Simulation summary

rhombohedral InGaZnO₄ (IGZO) (space group #160), -2.4% uniaxial strain along [0001] by DFT (PBEsol) → cell parameter a 3.345 angstrom, lattice constant c 25.18 angstrom, volumetric mass density 6.409 g/cm^3, mean NN distance 1.974 angstrom, distance from zinc to the closest atom in its first coordination shell 1.956 angstrom, longest Zn–neighbour distance in the first coordination sphere 1.995 angstrom; vs expt.: InGaZnO4 (R-3m): density 6.1 g/cm³ (single crystal, epitaxial film, X-ray reflectivity)
beta-Y2Si2O7 (space group C2/m), -3% biaxial strain in the (100) plane, other dimensions held by HSE06@PBE → calculated Eg 6.68 eV
rhombohedral ordered Ge₁.₅Si₁.₅N₄ (space group #166), +1.5% biaxial strain in the (0001) plane by DFT (PBE) → cell parameter a 5.790 angstrom, lattice constant c 13.91 angstrom, volumetric mass density 5.111 g/cm^3, mean NN distance 1.869 angstrom, distance from nitrogen to the closest atom in its first coordination shell 1.791 angstrom, longest N–neighbour distance in the first coordination sphere 2.016 angstrom
cubic Ca₃GeS (space group #221) by DFT (r2SCAN) → heat of formation -1.10 eV atom⁻¹
rhombohedral MgSO (space group #160), +1.6% biaxial strain in the (0001) plane, other dimensions held by DFT (PBEsol) → strain energy per atom 3.472 meV/atom, mean biaxial stress (tension positive) 2.510 GPa
tetragonal Cd₂AsH (space group #123) by PW91 → density of states within about 0.2 eV of the Fermi energy 0.245 states/eV per atom, average band velocity magnitude at EF 7.660 10⁵ m/s, C11 71.01 GPa, C12 71.60 GPa, C13 42.47 GPa, C33 89.44 GPa
trigonal In₂Ga₂SSe₃ (space group #156), -2% biaxial strain in the (0001) plane by DFT (PBEsol) → calculated Eg 0.95 eV
L12-ordered Fe₃Pt by EAM (force field) → volume per atom 11.9 Å^3/atom; vs expt.: volume 12.97 Å³/atom (diffraction)
orthorhombic Ga₂AlAs₂Sb (space group #44), -0.75% uniaxial strain along [100] by DFT (PBEsol) (remark: without LO-TO splitting) → ω_max(Γ) 358 cm^-1
SrCr3Fe4O12 (space group Im-3) by PBE+U → volume per atom 10.7 Å^3/atom
trigonal RuCoNi (space group #156) by DFT (PBEsol) → density of states within about 0.2 eV of the Fermi energy 1.404 states/eV per atom, average band velocity magnitude at EF 2.920 10⁵ m/s, spin polarization P close to the Fermi level -19.05 %, max. atomic spin moment ms 1.654 Bohr magnetons
Rb3CrBr6 (space group I4/mmm), at 4 GPa by AM05 → calculated Eg 1.09 eV
monoclinic TaSbO₅ (space group #6) by PET-OMat-S (machine-learned potential) → isotropic shear modulus μ (Hill approximation) 66.00 GPa, VRH-averaged elastic modulus E 176.0 GPa, VRH Poisson's ratio 0.334, polycrystalline longitudinal sound velocity 6.413 km s⁻¹, polycrystalline transverse sound velocity 3.205 km s⁻¹, Debye temperature (elastic) 442.8 K
magnetite (Fe3O4) (space group Fd-3m) by DFT (PBEsol) → cell parameter a 8.274 angstrom, volumetric mass density 5.430 g/cm^3, mean NN distance 1.907 angstrom; vs expt.: a = 8.394 Å (spinel), density 5.2 g/cm³ (magnetite, synthetic)
trigonal ordered CdS₀.₅Se₀.₅ (space group #156) by DFT (PBE) → cell parameter a 4.292 angstrom, lattice constant c 28.01 angstrom, volumetric mass density 4.992 g/cm^3, mean NN distance 2.604 angstrom
cubic perovskite caesium cadmium bromide (space group #221) by DFT (r2SCAN) → volume per atom 34.2 Å^3/atom; vs expt.: volume 30.28 Å³/atom (diffraction)
BaAl2SnO6 (space group R32) by DFT (r2SCAN) → calculated Eg 0.85 eV
In3ScN4 (space group Pc), on the lattice of In3AlN4 by DFT (PBEsol) (remark: doubtful) → hole conductivity effective mass (directional harmonic mean) 0.464 mₑ
tetragonal NaGdO₂ (space group #141), +2% biaxial strain in the (001) plane by DFT (PBE) → cell parameter a 4.771 angstrom, lattice constant c 10.37 angstrom, volumetric mass density 5.971 g/cm^3, mean NN distance 2.337 angstrom, distance from oxygen to the closest atom in its first coordination shell 2.315 angstrom, longest O–neighbour distance in the first coordination sphere 2.402 angstrom; vs expt.: unstrained NaGdO2 (I41/amd): a = 4.661, c = 10.519 Å (diffraction)
Mo3NbC3Si (space group Immm) by DFT (r2SCAN) → volume per atom 11.9 Å^3/atom
hexagonal ordered W₀.₅Mo₀.₅Se₂ (space group #187) by PBEsol+D3(BJ) (remark: without LO-TO splitting) → ω_max(Γ) 358 cm^-1
W3MoSe4Te4 (space group Cm), +1.6% biaxial strain in the (100) plane by optB88-vdW → calculated Eg 0.46 eV
Mg2GeO2Se2 (space group Cm) by DFT (PBEsol) → conduction-band effective mass 0.27 mₑ
CoZnO2 (space group P3m1), +1.5% biaxial strain in the (0001) plane by DFT (PBE) (remark: not the ground state) → net spin moment 0.75 μB per atom
tetragonal YCoGa₅ (space group #123), at 6 GPa by DFT (r2SCAN) → frequency of the lowest Γ-point optical mode (negative values denote imaginary frequencies) 93.92 cm^-1
Mg2Zn3Se2Te3 (space group R3m) by PBEsol+U → hole conductivity effective mass (directional harmonic mean) 0.302 mₑ
tetragonal ordered Ti₀.₅Zr₀.₅O₂ (space group #115), at 4 GPa by DFT (PBEsol) → cell parameter a 3.465 angstrom, lattice constant c 5.089 angstrom, volumetric mass density 5.519 g/cm^3, mean NN distance 1.983 angstrom, average distance from the Ti site to its 8 nearest neighbors 2.129 angstrom; vs expt.: Ti0.5Zr0.5O2 (orthorhombic, Pbcn) at ambient pressure: density 5.15 g/cm³ (theoretical density from unit cell)
hexagonal K₁₀N₃I (space group #187) by PW91 → volume per atom 36.9 Å^3/atom
orthorhombic ordered Hf₀.₅Ti₀.₅Si₂ (space group #38), -3.6% biaxial strain in the (010) plane by DFT-LDA → calculated Eg 0.00 eV
monoclinic ordered InSe₀.₅S₀.₅ (space group #8) by PET-MAD-S 1.6+D3(BJ) (machine-learned potential) → total energy with respect to the Pm configuration with 50% unlike-atom pairs 2.229 meV/atom
orthorhombic MgGeV₂O₈ (space group #38) by DFT (PBEsol) → hole conductivity effective mass (directional harmonic mean) 1.643 mₑ
orthorhombic ordered W₀.₂₅Mo₀.₇₅S₂ (space group #25), -0.75% biaxial strain in the (010) plane by r2SCAN+D3(BJ) → volume per atom 17.7 Å^3/atom